Simulation summary

Be₃Mn [Pm3̄m], (111) surface, slab thickness = 9.3 Å by r2SCAN (remark: doubtful: it includes the strain energy of another functional's geometry) → surface energy 2.81 J/m²
LaCuGa₃ [I4mm], neutral La vacancy defect (v_La), 25-atom simulation cell by optB88-vdW → density of states within about 0.4 eV of the Fermi level 0.391 states/eV per atom
FeB-type TiSi, (100) surface, slab thickness = 6.5 Å by PBE → surface energy 2.29 J/m²
PbSnSeTe [R3m], (11-20) surface, 6.7 Å film by PBEsol → ionization potential 4.55 eV
MgGeN₂ [P3m1], (112̄0) surface, slab thickness = 8.0 Å by PBEsol → ionization potential 4.95 eV
rock-salt PbSe, (110) surface, slab thickness = 8.6 Å by WC → electron affinity 3.46 eV [lab value: PbSe (Fm-3m): electron affinity = 4.2 eV]
BN [P6̄m2] by PBE (remark: doubtful) → mean electron mass 0.83 electron masses
Bi₁₃O₂₀ [I23], neutral Bi vacancy defect (v_Bi) (4-fold site), 33-atom supercell, Bi-rich conditions by PBE → defect formation energy 5.19 eV
IrCo₂Ag [Pmmm] by SevenNet-l3i5 (machine-learned potential) → volume 13.7 Å³ per atom
β-tin Si [I41/amd], (001) surface, 5.3 Å film by LDA → work function 4.17 eV [lab value: Si (Fd-3m): work function = 4.8 eV (single crystal, (001) face, clean 2x1 reconstructed surface, doping below 1e18 cm-3, photoemission yield spectroscopy)]
β-Si₃N₄, (0001) surface, slab thickness = 5.8 Å by MACE-MPA-0 (machine-learned potential) → surface energy 2.60 J/m² [lab value: Si3N4 (phase not stated): mean surface energy = 1.8 J/m² (powder, clean, not oxidised)]
AgCuS [Cmcm], (010) surface, 10.1 Å film by HSE06 → calculated smallest direct gap 1.896 eV [lab value: bulk AgCuS (room-temperature orthorhombic (beta), Cmc21): band gap = 0.9 eV (optical diffuse reflectance)]
B2 RuAl [Pm3̄m], (110) surface, slab thickness = 4.2 Å by AM05 → density of states within about 0.2 eV of the Fermi level 1.486 states/eV per atom
SiGe [P3m1] by LDA (remark: doubtful: it includes the strain energy of another functional's geometry) → energy of formation 0.03 eV per atom
YSc₂AlN₄ [R3m], (112̄0) surface, slab thickness = 6.4 Å by PBE → mean distance to the nearest neighbour 2.017 Å, distance between the film's outermost nuclei 5.323 Å, shortest distance between two atoms 1.844 Å
HfO2 [P42/nmc], (100) surface, 8.9 Å film by r2SCAN → electron affinity 1.56 eV [lab value: HfO2 (phase not stated): electron affinity = 2.7 eV]
wurtzite HgTe, (101̄0) surface, slab thickness = 4.0 Å by PBEsol → mean distance to the nearest neighbour 2.752 Å, distance between the film's outermost nuclei 2.084 Å, shortest distance between two atoms 2.752 Å
IrCu₂Al₃ [Cmmm], (100) surface, slab thickness = 4.2 Å by r2SCAN → density of states within about 0.2 eV of the Fermi level 0.335 states/eV per atom
SnSi₃ [P3m1], (112̄0) surface, 8.0 Å layer with hydrogen surface passivation by PBEsol → calculated band gap 1.45 eV
TaNbP₂ [Imm2], (100) surface, slab thickness = 8.3 Å by PBEsol (remark: doubtful: it includes the strain energy of another functional's geometry) → surface energy 3.10 J/m²
MnSe [R3̄m], Bi at the Se position (Bi_Se), site fraction 1/14 by PBEsol (remark: doubtful) → net spin moment of the cell 0.471 μB, largest spin moment on one atom 4.063 μB
BiTeI [P3m1], neutral Bi vacancy, 27-atom cell, from the pure elements by MACE-MPA-0+D3(BJ) (machine-learned potential) → defect formation energy 2.45 eV
spinel ZnAl₂S₄, neutral Zn vacancy defect (v_Zn), 28-atom simulation cell by r2SCAN (remark: doubtful: the moment doesn't fit the electron count, so bands are partly filled on this k-mesh) → net spin moment of the cell 1.224 μB, largest spin moment on one atom 0.168 μB
InGaNAs [P3m1], (112̄0) surface, slab thickness = 3.8 Å by PBEsol → electron affinity 3.61 eV